First-principles data

| crystal | space group | case | method | remark | result | experiment |
|---|---|---|---|---|---|---|
| MgCdZn2S4 | P-42m | - | GW (G₀W₀@HSE06) | - | calculated direct gap E$_g$,dir 3.713 eV | - |
| Pt$_2$SnS$_4$Se$_2$ | P3m1 | -3% uniaxial strain along [1-100] | HSE06+D3(BJ) | - | calculated direct gap E$_g$,dir 1.426 eV; strain energy per atom 8.737 meV atom⁻¹; uniaxial tensile stress (negative in compression) -4.697 GPa | - |
| Na$_2$Rb$_2$SeTe | P4mm | - | DFT-LDA | - | calculated direct gap E$_g$,dir 1.895 eV | - |
| Ru4Al3In9 | P1 | +2.4% biaxial strain in the (001) plane, other dimensions held | HSE | - | calculated direct gap E$_g$,dir 0.946 eV | - |
| Cd$_2$Mg$_2$CsAs$_3$ | P4mm | - | AK13 | - | calculated direct gap E$_g$,dir 1.547 eV | - |
| Ge4S2SeTe | Cm | - | B3LYP | - | calculated direct gap E$_g$,dir 1.007 eV | - |
| M'-lutetium tantalate | P2/c | - | HSEsol | - | calculated direct gap E$_g$,dir 5.926 eV | - |
| ordered InP$_{0.6}$As$_{0.4}$ | C2 | - | HISS | - | calculated direct gap E$_g$,dir 1.433 eV | InP0.6As0.4 (alloy, F-43m): band gap 0.93 eV (film, 4 K, photoluminescence) |
| CdSnGeZnSe$_4$ | Pm | - | evGW0@r2SCAN | doubtful: differences from other cells or methods may come from unequal k-meshes, smearings or other settings | calculated direct gap E$_g$,dir 1.666 eV | - |
| Li$_2$Cs$_2$SSe | P4mm | - | GGA-PBEsol | - | calculated direct gap E$_g$,dir 2.417 eV | - |
| Ga2SiO5 | Cmcm | - | HSE | - | calculated direct gap E$_g$,dir 5.587 eV | - |
| BiSbV$_2$O$_8$ | P2 | - | HSE | - | calculated direct gap E$_g$,dir 3.654 eV | - |
| ordered Sr$_{0.75}$Ca$_{0.25}$Br$_2$ | I4/mmm | -1.5% uniaxial strain along [001] | HSE | - | calculated direct gap E$_g$,dir 5.128 eV; strain energy per atom 1.420 meV atom⁻¹; uniaxial tensile stress (negative in compression) -0.926 GPa | - |
| NbScSr$_2$O$_6$ | C2/m | - | SCAN0 | - | calculated direct gap E$_g$,dir 5.664 eV | - |
| AgCaSeBr | R-3m | - | DFT-LDA | - | calculated direct gap E$_g$,dir 1.567 eV | - |
| CaBr$_3$ | P-1 | on the lattice of SrBr3 | SOGGA11-X | - | calculated direct gap E$_g$,dir 4.406 eV | - |
| Hf2Zr2S3Se5 | P3m1 | +3% biaxial strain in the (0001) plane, other dimensions held | HISS | - | calculated direct gap E$_g$,dir 2.332 eV | - |
| PbMgSnS3 | P3m1 | - | HSE | - | calculated direct gap E$_g$,dir 0.882 eV | - |
| half-Heusler IrTiAs | - | - | GGA-PBEsol | - | calculated direct gap E$_g$,dir 0.863 eV | - |
| α-gallium nitride | - | -1.2% uniaxial strain along [1-100] | WC | - | calculated direct gap E$_g$,dir 1.918 eV | unstrained GaN (wurtzite, P63mc): band gap 3.4 eV (at Γ) |
| strontium hexafluoroplumbate (SrPbF$_6$) | R-3 | +4.5% shear strain between [1-100] and [11-20] | DD-r2SCANH+SOC | - | calculated direct gap E$_g$,dir 10.20 eV | - |
| CdInScSe$_3$ | Cmcm | on the lattice of ScInZnSe3 | r²SCAN | - | calculated direct gap E$_g$,dir 1.855 eV | - |
| LiCdTeI | R3m | on the lattice of LiMgTeI | PBEsol+D3(BJ) | - | calculated direct gap E$_g$,dir 1.557 eV | - |
| VLi$_2$KO$_4$ | I-42m | - | LDA+U | - | calculated direct gap E$_g$,dir 4.103 eV | - |
| tin monosulfide (SnS) | P6$_3$mc | - | vdW-DF3-opt2 | - | calculated direct gap E$_g$,dir 0.296 eV | SnS (alpha-SnS, orthorhombic Pnma): smallest direct gap 1.3 eV (single crystal, 300 K, spectroscopic ellipsometry) |
| SbNbO4 | Cmc21 | -0.8% biaxial strain in the (001) plane | HSEsol | - | calculated direct gap E$_g$,dir 3.503 eV | unstrained SbNbO4 (Pna21): band gap 3.1 eV (powder, diffuse reflectance) |
| LiBaP | P63/mmc | - | TPSS | - | calculated direct gap E$_g$,dir 1.029 eV | - |
| cubic Hf3N4 | I-43d | -3% uniaxial strain along [110] | HISS | - | calculated direct gap E$_g$,dir 2.365 eV; strain energy per atom 11.64 meV atom⁻¹; uniaxial tensile stress (negative in compression) -12.31 GPa | unstrained Hf3N4 (I-43d): band gap 1.8 eV (at an unstated temperature, by x-ray absorption and emission) |
| AlCsH$_2$ | Cmcm | - | evGW0@r2SCAN | - | calculated direct gap E$_g$,dir 2.059 eV | - |
| ScHfTaO6 | P42nm | - | evGW0@r2SCAN | - | calculated direct gap E$_g$,dir 5.600 eV | - |
| fluorite ceria | - | +1% biaxial strain in the (111) plane | HSE | - | calculated direct gap E$_g$,dir 3.728 eV; strain energy per atom 1.786 meV atom⁻¹; average in-plane stress (σ$_{xx}$ + σ$_{yy}$)/2 (tensile > 0) 2.326 GPa | unstrained CeO2 (cubic fluorite, Fm-3m): smallest direct gap 3.27 eV (powder, UV-vis absorption) |
| InAlK$_2$Te$_4$ | I-42m | - | r²SCAN | - | calculated direct gap E$_g$,dir 1.812 eV | - |